Computed values

When Ag$_{2}$Mg$_{2}$In$_{2}$TeSe$_{5}$ (P1) is calculated with r²SCAN (remark: doubtful), the harmonic average of the effective mass of holes over crystal directions is 0.849 mₑ.
When WRu$_{2}$Ni (I4/mmm) is calculated with HSE06 (remark: without LO-TO splitting), the maximum zone-center phonon frequency (no LO-TO splitting) is 234 1/cm.
When 4H-SiC (P63mc) (+4.5% shear strain between [0001] and [1-100]) is calculated with Tersoff (force field), the softest optical mode frequency at q = 0 (negative if unstable) is 213.6 1/cm.
When NiCu$_{3}$Ga$_{2}$ (P$\bar{3}$m1) is calculated with PBEsol, the softest optical mode frequency at q = 0 (negative if unstable) is 57.25 1/cm.
We ran HSE06 on PbGa2Te4 (Cccm) and found that its volume is 32.4 Å^3/atom.
When Ti2MoCu (Fm-3m) is calculated with r²SCAN, the bulk modulus B is 165 GPa.
When ZnWO$_{4}$ (I4$_{1}$/a) is calculated with HISS, the calculated band-gap energy is 4.41 eV.
When SrCa$_{2}$PbTe$_{4}$ (P2/m) is calculated with PET-MAD-S 1.6 (machine-learned potential), the bulk modulus B is 40 GPa.
We ran r²SCAN on ordered Sn$_{0.25}$Ge$_{0.625}$Si$_{0.125}$ (P3m1) and found that its unit-cell edge length a is 4.154 angstrom, its unit-cell parameter c is 13.63 angstrom, its density ρ is 5.128 g/cm^3 and its average nearest-neighbour interatomic distance is 2.491 angstrom.
When RhAl (P2/m) is calculated with HSE06, the calculated band-gap energy is 0.00 eV.
When InGa$_{2}$N$_{3}$ (Imm2) is calculated with B1WC, the calculated smallest valence-to-conduction band gap at the same k-point is 1.756 eV.
When Mo$_{2}$CP (P6$_{3}$/mmc) is calculated with PBEsol (remark: without LO-TO splitting), the maximum zone-center phonon frequency (no LO-TO splitting) is 609 1/cm.
When rock-salt AgCl (-0.8% uniaxial strain along [111]) is calculated with HSE06 (remark: doubtful: the pseudopotential, basis or grid may have caused an error), the calculated band-gap energy is 1.76 eV. When unstrained AgCl (Fm-3m) is measured, the band gap is 3.25 eV.
When Cd$_{6}$HfO$_{8}$ (Fm$\bar{3}$m) is calculated with MACE-MPA-0 (machine-learned potential), the Voigt–Reuss–Hill shear modulus is 41.85 GPa, the E$_{VRH}$ is 111.5 GPa, the C$_{11}$ is 157.6 GPa, the C$_{12}$ is 87.21 GPa, the C$_{44}$ is 46.97 GPa and the isotropic Poisson ratio (VRH) is 0.332.
When CdHgZn2Se4 (P-42m) is calculated with PBEsol, the E$_{form}$ is -0.51 eV per atom.
When Mg3BN3 (P4/mmm) (+1% uniaxial strain along [001]) is calculated with vdW-DF3-opt1, the strain energy is 0.701 meV per atom and the σ$_{uniaxial}$ (tensile > 0) is 2.488 GPa.
When Ti$_{4}$SiO (P2/m) is calculated with HSE06, the softest optical mode frequency at q = 0 (negative if unstable) is -86.87 1/cm.
When ordered Sc$_{0.5}$Al$_{0.5}$N (P3m1) (at 2.5 GPa) is calculated with GW (G0W0@HSE06), the calculated band-gap energy is 4.82 eV.
We ran HSE06 on CeSnO$_{4}$ (P4/mmm) (-1.5% biaxial strain in the (001) plane) and found that its calculated smallest valence-to-conduction band gap at the same k-point is 2.711 eV, its strain energy is 8.615 meV per atom and its mean in-plane stress σ$_{∥}$ (positive = tensile) is -7.821 GPa.
When MnSiO$_{3}$ (Pmma) is calculated with LDA (remark: not the ground state), the net magnetic moment μ is 1.00 Bohr magnetons per atom.
We ran CHGNet 0.3.0+D3(BJ) (machine-learned potential) on wurtzite ZnS (+2% biaxial strain in the (10-10) plane) and found that its volume is 19.9 Å^3/atom. In experiments on unstrained ZnS (P63mc), the volume is 19.81 Å³/atom (diffraction).
We ran r2SCAN+rVV10 on spinel MgV$_{2}$O$_{4}$ (+0.8% uniaxial strain along [001]) (remark: not the ground state) and found that its net magnetic moment μ is 0.57 Bohr magnetons per atom.
When ReMo$_{2}$S$_{4}$SeTe (Cm) is calculated with LDA, the calculated band-gap energy is 0.00 eV.
We ran HSE06 on PtCdAg$_{2}$ (P4mm) (remark: doubtful: it includes the strain energy of another functional's geometry) and found that its E$_{form}$ is -0.15 eV per atom.
We ran r2SCAN+D3(BJ) on TiPt$_{2}$S$_{3}$Se$_{3}$ (P3m1) and found that its density ρ is 7.011 g/cm^3, its average nearest-neighbour interatomic distance is 2.457 angstrom, its unit-cell edge length a is 3.571 angstrom, its unit-cell parameter c is 16.54 angstrom and its mean distance between the titanium site and the 6 closest atoms is 2.554 angstrom.
We ran r2SCAN+rVV10 on SnSb$_{2}$S$_{2}$Te$_{2}$ (R3m) (+2.4% uniaxial strain along [1-100]) (remark: without LO-TO splitting) and found that its maximum zone-center phonon frequency (no LO-TO splitting) is 236 1/cm.
We ran r²SCAN on SrLi$_{2}$GeS$_{2}$Se$_{2}$ (C2) (+1% biaxial strain in the (001) plane) and found that its unit-cell edge length a is 10.48 angstrom, its b lattice parameter is 6.795 angstrom, its unit-cell parameter c is 6.730 angstrom, its density ρ is 3.577 g/cm^3, its average nearest-neighbour interatomic distance is 2.435 angstrom and its shortest Sr–neighbor distance in the first coordination shell is 3.150 angstrom.
When Y2CoSn3 (Cm) is calculated with PET-OMat-S (machine-learned potential), the volume is 23.5 Å^3/atom.
We ran PET-OMat-S (machine-learned potential) on HfTiVN$_{3}$ (Imm2) and found that its bulk modulus B is 251 GPa.
We ran optB88-vdW on NbTe2Br2 (P-1) (+3% biaxial strain in the (001) plane) and found that its calculated smallest valence-to-conduction band gap at the same k-point is 0.448 eV.
We ran PBEsol on PbZrO$_{3}$ (Cm) and found that its unit-cell edge length a is 8.330 angstrom, its b lattice parameter is 8.219 angstrom, its unit-cell parameter c is 4.185 angstrom, its density ρ is 8.032 g/cm^3, its average nearest-neighbour interatomic distance is 2.110 angstrom and its lattice parameter β (conventional cell) is 90.59 degrees. Experimentally, PbZrO3 (Pbam) has a density of 8.3 g/cm³.
When KRhO$_{2}$ (P6$_{3}$/mmc) is calculated with HLE16, the mean electronic dielectric constant ε$_{∞}$ is 6.473 and the n$_{∞}$ (orientational average) is 2.544.